First-principles data

crystal, space group, case, lab value, theory, remark, result
Pd₃PtGe₄, #6, -, -, SevenNet-0 (machine-learned potential), -, volume per atom 17 Å³ per atom
ordered In₀.₇₅Ga₀.₂₅Se₀.₇₅S₀.₂₅, #156, "point defect Se_S⁰, pure-element reservoirs, 32-atom supercell", -, PBE+D3(BJ), -, defect formation energy 0.2 eV
CsO₂, #139, "point defect Cᵢ⁰, 24-atom supercell at -2% equibiaxial strain parallel to (001), Cs-rich growth conditions", -, r2SCAN meta-GGA, -, defect formation energy -5.0 eV
Mg₃NiO₄, #221, -, -, PET-OMat-S (machine-learned potential), not the ground state, alloy formation enthalpy from the Fm3̄m parent compounds MgO and NiO -8.721 meV atom⁻¹
ordered Zr₀.₅Ti₀.₅O₂, #51, -, -, MACE-MPA-0 (machine-learned potential), -, volume per atom 13 Å³ per atom
CuCrS2, R3m, under +3% of biaxial strain in the (0001) plane, "unstrained CuCrS2 (R3m): ordered moment = 2.37 μB (for Cr, by neutron diffraction)", r2SCAN meta-GGA, -, maximum local spin moment 2.817 μB
Li₃PSe₃S, #8, -, -, HSE06 hybrid DFT, -, computed band gap 3.1 eV
rock salt ScN, -, -, -, PET-OMAD-S (machine-learned potential), -, arithmetic mean of the Voigt and Reuss shear moduli 164.0 GPa; Hill Young's modulus EH 383.8 GPa; elastic stiffness constant C11 408.9 GPa; elastic stiffness constant C12 86.37 GPa; elastic stiffness constant C44 165.8 GPa; Poisson's ratio (Hill) 0.170
wurtzite Si₀.₅Ge₀.₅, -, "(101̄0) face, H-terminated 6.8 Å slab", -, DFT (PBEsol), -, ionization energy 4.5 eV
ordered Sn₀.₅Si₀.₅O₂, #65, "(010) face, 6.4 Å thick layer", -, HSE06@PBE, -, computed band gap 3.5 eV
stishovite (SiO2), P42/mnm, "(100) surface, 10.6 Å film", SiO2 (phase not stated): electron affinity = 0.9 eV, HSE06@PBE, -, EA 3.5 eV
ZrTiSi4, P21/m, -, -, optB88-vdW, doubtful: it includes the strain energy of another functional's geometry, ΔEf -0.5 eV per atom
ordered Sc₀.₅In₀.₅N, #59, -, -, DFT (PBEsol), -, a 3.243 angstrom; b-axis lattice constant 4.571 angstrom; unit-cell edge length c 6.404 angstrom; volumetric mass density 6.569 g/cm³; mean nearest-neighbour (NN) spacing 2.237 angstrom; minimum interatomic distance 2.198 angstrom
rutile HfO₂, -, "(100) face, 7.2 Å thick layer", -, DFT-LDA, doubtful: it includes the strain energy of another functional's geometry, specific surface energy 1.7 J/m^2
rock salt BaO, #225, "(110) face, 6.0 Å thick layer", -, WC, doubtful: it includes the strain energy of another functional's geometry, specific surface energy 1.0 J/m^2
ordered Ga₀.₄Al₀.₆P₀.₈As₀.₂, #160, -, -, PET-OMAD-S (machine-learned potential), -, ΔEf -0.5 eV per atom